TiGeO4 (Cmmm); PBEsol0; theoretical band gap 3.41 eV
PtCo3Ni (R3m), ε_[010] = -1.5%, uniaxial; HSE06 (remark: doubtful: the cell isn't fully relaxed); volume per atom 13.0 Å^3/atom
Bi2O2Te (I4/mmm), +1.5% shear strain between [100] and [001]; PBEsol; mean density of states in a window of roughly ±0.2 eV centred on EF 0.058 states/eV per atom; energy relative to the unstrained structure 0.451 meV atom⁻¹; shear stress τ 0.481 GPa
TiSn3S4Se4 (Pm), +3% uniaxial strain along [010]; rev-vdW-DF2; volume per atom 24.3 Å^3/atom
CdMoF6 (R-3), ε_biax = +1.6% in the (0001) plane; r²SCAN; maximum local spin moment 1.282 Bohr magnetons
WMo2SiN2 (P4mm); RPA@r2SCAN; ΔHf -0.05 eV atom⁻¹
thortveitite-type In2Si2O7, ε_[001] = -0.8%, uniaxial; PBEsol (remark: doubtful); directionally averaged hole effective mass (harmonic mean) 1.973 m_0
CsRb3Gd4S8 (R-3m), on the lattice of CsRb3Gd4Se8; PBEsol; mean nearest-neighbor separation 3.000 Å; mean bond length between the S site and its 3 nearest neighbours 2.834 Å
ordered Y2Se0.5Te2.5 (C2/m); MACE-MPA-0 (machine-learned potential); volume per atom 34.5 Å^3/atom
TlSe-type TlInSe2; PET-OMAD-S (machine-learned potential); volume per atom 27.1 Å^3/atom; vs experiment: volume 27.77 Å³/atom (diffraction)
AlB2As3 (P63mc), keeping the AlB2P3 lattice; PBEsol; mean density of states in a window of roughly ±0.4 eV centred on EF 0.184 states/eV per atom
PAt3 (R-3); r2SCAN+D3(BJ); softest optical mode frequency at q = 0 (negative if unstable) 23.83 cm^-1
ZrSe3 (P21/m), sheared by +2.25% between the [010] and [100] axes; HSE06+D3; theoretical band gap 1.04 eV; vs experiment: unstrained ZrSe3 (ZrSe3 type, P21/m): optical gap 1.2 eV (optical absorption)
La2Rh4NiAs3 (P-4m2); r²SCAN (remark: doubtful); degree of spin polarisation around EF -31.22 %; maximum local spin moment 0.702 Bohr magnetons
Ni4GaSn2Sb (I4/mmm); PET-OMat-S (machine-learned potential); softest optical mode frequency at q = 0 (negative if unstable) -104.1 cm^-1
IrGa4Al (I4/mcm), ε_biax = -3.6% in the (001) plane; LDA (remark: doubtful: the result may owe much to the strain of another method's geometry); mean density of states in a window of roughly ±0.4 eV centred on EF 0.370 states/eV per atom